DFT results

Crystal & Symmetry & System & Theory & Remark & Result & lab value \\
\hline
orthorhombic CdAsP & I2$_{1}$2$_{1}$2$_{1}$ & (011) facet & r²SCAN & - & γ$_{surf}$ 0.7 J/m^2 & - \\
tetragonal Pb$_{4}$Zr$_{3}$TiO$_{12}$ & I4mm & (001) facet & r²SCAN & - & γ$_{surf}$ 0.7 J/m^2 & - \\
orthorhombic V$_{3}$GaN & Cmcm & - & PBEsol & - & calculated VBM–CBM gap 0.0 eV & - \\
AgCdInS3 & Cm & - & r²SCAN+rVV10 & - & total magnetic moment per atom 0.0 Bohr magnetons per atom & - \\
tetragonal HeCa$_{3}$Al$_{2}$O$_{6}$ & I4/mmm & - & r²SCAN+U ΔSCF, scaled to measurement & - & est. first 4f-to-5d transition energy of Ce(III) in absorption 2.91 eV & - \\
orthorhombic CuAsSe & Pnma & compare: mixture & RPBE against the same mixture relaxed again & - & RPBE formation energy with respect to the mixture of competing phases -23 meV per atom & - \\
orthorhombic Cu$_{2}$HgSiS$_{4}$ & Pmn2$_{1}$ & - & r²SCAN+rVV10 & - & crystallographic density D$_{x}$ 5.30 g cm⁻³; signed distance to the hull of all other phases (positive above) -5 meV per atom; cohesive energy per atom 3.76 eV/atom & density 5.218 g/cm³ (wurtz-stannite, 300 K, X-ray) \\
spinel ZnGa$_{2}$O$_{4}$ & Fd$\bar{3}$m & (100) facet & PBEsol & - & γ$_{surf}$ 1.2 J/m^2 & - \\
triclinic Gd$_{8}$InAl$_{7}$O$_{24}$ & P$\bar{1}$ & (20$\bar{3}$) facet & r²SCAN & - & γ$_{surf}$ 1.5 J/m^2 & - \\
tetragonal VBO$_{4}$ & I$\bar{4}$ & - & r²SCAN+U & - & crystallographic density D$_{x}$ 2.50 g cm⁻³; signed distance to the hull of all other phases (positive above) 17 meV per atom & - \\
trigonal MgCd$_{7}$O$_{8}$ & P3m1 & - & a learned potential, on slabs that it relaxed and DFT didn't & - & Wulff-averaged surface energy from slabs optimized by a machine learning interatomic potential without DFT relaxation 1.18 J/m^2; relative area of the predominant {hkl} family on the equilibrium crystal shape (ECS), from MLIP-optimized slabs without DFT reoptimization 41 %; flatness of the equilibrium crystal shape from slabs relaxed with a machine-learning potential rather than DFT 1; Wulff shape elongation (MLIP-relaxed slabs, no DFT relaxation) 1.3; ECS sphericity from MLFF-relaxed slabs without DFT relaxation 0.939 & - \\
orthorhombic LiSr$_{2}$Ge$_{3}$ & Pnnm & (010) facet & RPBE & - & RPBE-calculated hydrogen adsorption energy ΔE_H* 0.238 eV; CO adsorption energy (RPBE) -0.40 eV; RPBE adsorption energy difference ΔE_H − ΔE_CO 0.63 eV & - \\
triclinic Ca$_{12}$IrV$_{7}$O$_{32}$ & P1 & - & HSE06 & - & calculated direct gap E$_{g}$^dir 2.78 eV & - \\
tetragonal Ta$_{4}$GaB & P4/mcc & (210) facet & r²SCAN & - & γ$_{surf}$ 3.1 J/m^2 & - \\
Ca2Pt2Zn & Immm & - & r²SCAN+rVV10 & - & formation energy per atom -0.9 eV/atom & - \\
L10-ordered MnGa & - & (101) facet & RPBE & on (101), next to Ga and Mn & DFT-RPBE N$_{2}$ dissociation barrier starting from the gas-phase molecule 2.49 eV; E$_{TS}$ for N$_{2}$ dissociation in RPBE 2.491 eV; RPBE dissociative adsorption energy of N$_{2}$ (adjacent fragments) 0.16 eV & - \\
orthorhombic Ta$_{6}$Mo$_{5}$Os & Immm & - & r²SCAN+rVV10 & - & total magnetic moment per atom 0.0 Bohr magnetons per atom & - \\
TaIn31Sn16S16 & P1 & - & r²SCAN+rVV10 & - & formation energy per atom -0.3 eV/atom & - \\
orthorhombic InGa$_{2}$N$_{3}$ & Cmc2$_{1}$ & - & r²SCAN, without spin-orbit coupling, over all directions & - & effective mass of electrons 0.14 mₑ & - \\
Sc2Ni3Ru & P63/mmc & - & r²SCAN & - & atomic volume 14 Å³ per atom & - \\
orthorhombic Te$_{2}$SeO$_{7}$ & Pmn2$_{1}$ & (010) facet & band alignment (HSE06, as a correction to r²SCAN+rVV10) & - & lowest energy barrier for charge injection from rutile-phase TiO$_{2}$ with the HSE06 hybrid functional 0.58 eV; HSE06 hole injection barrier from rutile TiO$_{2}$ 0.64 eV; HSE06 conduction band offset at the most stable surface relative to rutile TiO$_{2}$ 0.58 eV & - \\
tetragonal Y$_{2}$Ni$_{2}$In & P4/mbm & (001) facet, non-spin-polarized & r²SCAN & - & γ$_{surf}$ 1.4 J/m^2 & - \\
YCu2Te3 & C2/m & neutral Cu vacancy & r²SCAN+rVV10 & - & vacancy-induced Δμ$_{tot}$ 0.00 μB & - \\
rhombohedral Cd$_{4}$ZnO$_{5}$ & R3m & - & HSE06 & - & calculated direct gap E$_{g}$^dir 1.10 eV; calculated band gap including spin-orbit coupling 1.09 eV; crystallographic density D$_{x}$ 6.41 g cm⁻³; signed distance to the hull of all other phases (positive above) 60 meV per atom & Cd0.8Zn0.2O (alloy, Fm-3m): optical gap 2.52 eV (film, Optical gap) \\